{"formula": "gamma-Ni31Si12", "xc": "optB88-vdW", "E_form [eV per atom]": -0.42, "experiment": "formation enthalpy -1850 kJ/mol, or -0.4459 eV/atom"}
{"formula": "cobalt triantimonide skutterudite", "xc": "DFT (PBEsol)", "speed of sound for longitudinal waves [km/s]": 4.83, "transverse acoustic velocity [km/s]": 2.86, "Debye characteristic temperature [K]": 332, "experiment": "longitudinal speed of sound 4.76 km/s (skutterudite, 298 K, 99% dense), transverse speed of sound 2.83 km/s (skutterudite, 298 K, 99% dense), Debye temperature 307 K (from the speed of sound)"}
{"formula": "Ba2CuTeO6", "sg": "No. 12", "case": "on the r2SCAN structure", "xc": "r²SCAN with independent particles and HSE06's gap, where absorption reaches 1 per μm", "remark": "by direct transitions alone, 0.07 eV above the indirect gap", "calculated optical gap E_opt [eV]": 3.54}
{"formula": "tetragonal potassium azide", "xc": "revPBE", "E_form [eV per atom]": -0.02, "experiment": "formation enthalpy -0.33 kcal/mol"}
{"formula": "melilite-type Sr2CdGe2OS6", "xc": "r²SCAN+D4", "E_form [eV per atom]": -1.43}
{"formula": "orthorhombic antimony trisulfide", "xc": "rVV10", "G_iso [GPa]": 14.4, "isotropic modulus of elasticity E [GPa]": 37.4, "isotropic Poisson ratio ν": 0.299, "stiffness matrix element C11 [GPa]": 36.1, "stiffness matrix element C12 [GPa]": 19.2, "stiffness matrix element C13 [GPa]": 17.7}
{"formula": "Ba4B11O20F", "sg": "No. 36", "xc": "revTPSS", "lattice parameter a [Å]": 18.951, "length of lattice vector b [Å]": 10.763, "c-axis lattice parameter [Å]": 8.683, "experiment": "a = 18.811, b = 10.715, c = 8.603 Å (296 K, diffraction, on the paper's own axes)"}
{"formula": "GdFeO3 (gadolinium orthoferrite)", "sg": "No. 62", "xc": "optB88-vdW", "remark": "in its own antiferromagnetic order", "net magnetic moment μ [μ_B/atom]": 0.00, "experiment": "saturation moment per atom 0.0098 μB (orthoferrite, in a saturating field, weak ferromagnetic moment of canted antiferromagnet)"}
{"formula": "AlB2-type uranium diboride", "xc": "r2SCAN meta-GGA", "net magnetic moment μ [μ_B/atom]": 0.40}
{"formula": "Pb3Bi(PO4)3", "sg": "Cc", "xc": "r²SCANh", "lattice parameter a [Å]": 10.412, "length of lattice vector b [Å]": 14.701, "c-axis lattice parameter [Å]": 9.003, "lattice angle β [°]": 125.27}
{"formula": "BaAg2SnS4", "sg": "No. 23", "xc": "HSE06 hybrid DFT", "volume per atom [Å³ per atom]": 25.6, "experiment": "volume 24.78 Å³/atom (diffraction)"}
{"formula": "V2C (divanadium carbide)", "sg": "No. 60", "xc": "BLYP", "speed of sound for longitudinal waves [km/s]": 8.06, "transverse acoustic velocity [km/s]": 4.33, "Debye characteristic temperature [K]": 641, "experiment": "V2C (phase not stated): Debye temperature 490 K (calorimetric, low-temperature specific heat)"}
{"formula": "fergusonite samarium niobate", "xc": "RPBE", "static dielectric constant κ": 17.5, "experiment": "static permittivity 17.3 (polycrystal, 95.6% dense, Hakki-Coleman microwave resonator)"}
{"formula": "sulvanite Cu3VS4", "sg": "P-43m", "case": "on the r2SCAN structure", "xc": "PBE0", "calculated Eg (direct) [eV]": 3.10}
{"formula": "Pd2Si (palladium silicide)", "sg": "No. 189", "xc": "RPBE", "speed of sound for longitudinal waves [km/s]": 4.99, "transverse acoustic velocity [km/s]": 2.25, "Debye characteristic temperature [K]": 299, "experiment": "Debye temperature 337 K (calorimetric, low-temperature specific heat)"}
{"formula": "Re2O7 (rhenium(VII) oxide)", "sg": "No. 19", "xc": "r²SCANh", "calculated band-gap energy [eV]": 4.10}